First-principles data

With r2SCAN+rVV10, we obtain for C4H10Br2CuN10 (P-1) (at 8 GPa) an average volume per atom of 9 Å³/atom. When C4H10Br2CuN10 (P-1) at ambient pressure is measured, the volume is 11.06 Å³/atom (295 K, diffraction). With HSE06+BSE, we obtain for YInC3N6 (Cm) an electron–hole binding energy of the lowest direct excitonic state of 0.669 eV.